DFT results

According to vdW-DF-C09, Sn4S3Se (space group Pmm2, No. 25) (lattice fixed to that of Pb4S3Se) has a computed minimum vertical band gap of 0.757 eV. When SnS0.75Se0.25 (alloy, orthorhombic, Pnma) is measured, the smallest direct gap is 1.2 eV (film, UV-Vis transmission).